Calculated properties

alpha-Zr (P6₃/mmc), -1.2% (0001) biaxial strain
functional: PET-MAD-S 1.6 (machine-learned potential)
remark: without LO-TO splitting
highest zone-center phonon: 153 cm⁻¹

1T-TiSe₂ (P-3m1), -2.4% (0001) biaxial strain
functional: PBE+D3(BJ)
remark: without LO-TO splitting
highest zone-center phonon: 326 cm⁻¹

trigonal O2 Sn1 (P3₂21)
functional: PBE+U
remark: without LO-TO splitting
highest zone-center phonon: 708 cm⁻¹
measured: O2 Sn1 (rutile, P42/mnm): highest zone-centre phonon = 779.2 cm⁻¹ (powder, Raman)

rhombohedral Li1 Na1 Nb1 O6 Sb1 (R3)
functional: SevenNet-l3i5+D3(BJ) (machine-learned potential)
remark: without LO-TO splitting
highest zone-center phonon: 845 cm⁻¹

Cd2AsBr (P3m1)
functional: DFT-PBE
remark: without LO-TO splitting
highest zone-center phonon: 197 cm⁻¹

L12 Fe₃Pd (Pm-3m)
functional: DFT-r2SCAN
remark: without LO-TO splitting
highest zone-center phonon: 278 cm⁻¹

Ga4TeSeS2 (P3m1)
functional: PET-OMAD-S+D3(BJ) (machine-learned potential)
remark: without LO-TO splitting
highest zone-center phonon: 335 cm⁻¹

trigonal ordered GaTe₀.₂₅Se₀.₅S₀.₂₅ (P3m1)
functional: SevenNet-l3i5+D3(BJ) (machine-learned potential)
remark: without LO-TO splitting
highest zone-center phonon: 282 cm⁻¹

trigonal ordered Si₀.₅Ge₀.₅ (P3m1), P = 4 GPa
functional: MACE-MPA-0 (machine-learned potential)
remark: without LO-TO splitting
highest zone-center phonon: 435 cm⁻¹
measured: Si0.5Ge0.5 (diamond-type random alloy, Fd-3m): highest zone-centre phonon = 490 cm⁻¹ (film, 300 K, Raman scattering)

VNbC2 (P4/mmm)
functional: DFT-PBE
remark: without LO-TO splitting
highest zone-center phonon: 649 cm⁻¹

GeGa2Te4, sheet
functional: PET-OMat-S (machine-learned potential)
remark: without LO-TO splitting
highest zone-center phonon: 174 cm⁻¹

Ni2MnGe (Fm-3m), on the lattice of Ni2MnSn
functional: CHGNet 0.3.0 (machine-learned potential)
remark: without LO-TO splitting
highest zone-center phonon: 108 cm⁻¹